First-principles data

When CuInW2O8 (space group C2/c) is calculated with PBE, the volume is 12.0 Å3/atom. When it is measured, the volume is 11.68 Å³/atom (diffraction).
We ran r²SCAN on TiSn3O8 (space group P3m1, #156) and found that its volume is 27.7 Å3/atom.
When MoN (space group P6_3/mmc, #194) is calculated with r2SCAN+D3(BJ)-ATM, the volume is 9.9 Å3/atom. Measurements on MoN (P63mc) find a volume of 10.01 Å³/atom (diffraction).
When ZrTaC2 (space group P4/mmm) is calculated with PBE, the volume is 12.0 Å3/atom.
When rock-salt BaO (space group Fm-3m, #225) is calculated with rigid-ion Morse (force field), the volume is 20.8 Å3/atom.
We ran PBEsol on HfTiO4 (space group P2/c, #13) and found that its volume is 12.6 Å3/atom.
We ran PBE on AuCu2 (space group P-3m1) and found that its volume is 14.4 Å3/atom.
When Ta3CN2 (space group Imm2, #44) is calculated with PBEsol, the volume is 11.5 Å3/atom.
When PbF4 (space group I4/mmm, #139) is calculated with r2SCAN+D3(BJ), the volume is 14.3 Å3/atom. Experimentally, it has a volume of 14.48 Å³/atom (diffraction).
When VSe (space group P6_3/mmc, #194) is calculated with PBEsol, the volume is 16.6 Å3/atom. As measured, it has a volume of 16.59 Å³/atom (diffraction).
When diamond cubic Si (space group Fd-3m) is calculated with PET-OMat-S (machine-learned potential), the volume is 20.4 Å3/atom. When Si (Fd-3m) is measured, the volume is 20.02 Å³/atom (298 K, diffraction).
We ran PBEsol on SrEuSiGe3 (space group Imm2, #44) and found that its volume is 22.9 Å3/atom.
When SrCaBa2Zr4O12 (space group I4/mmm, #139) is calculated with MACE-MPA-0 (machine-learned potential), the volume is 15.0 Å3/atom.
We ran PBE+D3(BJ) on monoclinic InSe (space group C2/m, #12) and found that its volume is 25.7 Å3/atom.
We ran PBEsol+D3 on CdCl2 (space group R-3m, #166) and found that its volume is 23.7 Å3/atom. As measured, it has a volume of 24.94 Å³/atom (diffraction).
When SrBaIrO4 (space group I4mm, #107) is calculated with PBEsol, the volume is 14.5 Å3/atom.
We ran PET-MAD-S 1.6 (machine-learned potential) on hexagonal close-packed Lu and found that its volume is 28.1 Å3/atom. In the lab, it shows a volume of 29.50 Å³/atom (diffraction).
We ran PBE on Sr2LaIn (space group Fm-3m, #225) and found that its volume is 38.3 Å3/atom.
We ran PBE on Sc6In2CN (space group Fm-3m, #225) and found that its volume is 18.4 Å3/atom.
When S (space group P3_121, #152) is calculated with MACE-MPA-0+D3(BJ) (machine-learned potential) (remark: doubtful: it relaxed to a cell whose proportions differ from the given one's by over 8%), the volume is 27.0 Å3/atom. As measured, S (Fddd) has a volume of 25.32 Å³/atom (diffraction).
When HfSSe (space group P2_1/m, #11) is calculated with r2SCAN+D3(BJ), the volume is 23.8 Å3/atom.
We ran PET-OMat-S+D3(BJ) (machine-learned potential) on Li8S3O (space group Pm-3m) and found that its volume is 12.5 Å3/atom.
We ran SevenNet-l3i5 (machine-learned potential) on TiWNi2 (space group P4/mmm, #123) and found that its volume is 13.4 Å3/atom.
We ran PBEsol on Ag3Li2Cd (space group P-3m1, #164) and found that its volume is 16.2 Å3/atom.
When Cd2Hg3Se2Te3 (space group Imm2, #44) is calculated with Stillinger-Weber (force field), the volume is 31.4 Å3/atom.
When Cs2LiGaCl6 (space group R-3m) is calculated with PBEsol, the volume is 25.8 Å3/atom.
We ran PBEsol on GeSi3 (space group C2/m, #12) and found that its volume is 21.0 Å3/atom.
We ran SevenNet-0+D3(BJ) (machine-learned potential) on BaSrBiNbO6 (space group I-4, #82) and found that its volume is 15.4 Å3/atom.
We ran SevenNet-l3i5 (machine-learned potential) on K2TaSbO6 (space group P4/mmm) and found that its volume is 13.0 Å3/atom.
We ran PET-MAD-S 1.6+D3(BJ) (machine-learned potential) on ZnGeS3 (space group R3c, #161) and found that its volume is 18.0 Å3/atom.
We ran SevenNet-0 (machine-learned potential) on cubic SrZrO3 and found that its volume is 14.8 Å3/atom. Experimentally, SrZrO3 (Pnma) has a volume of 13.79 Å³/atom (diffraction).
When CsAsO2 (space group Pbcm, #57) is calculated with PBE+D3(BJ), the volume is 22.0 Å3/atom.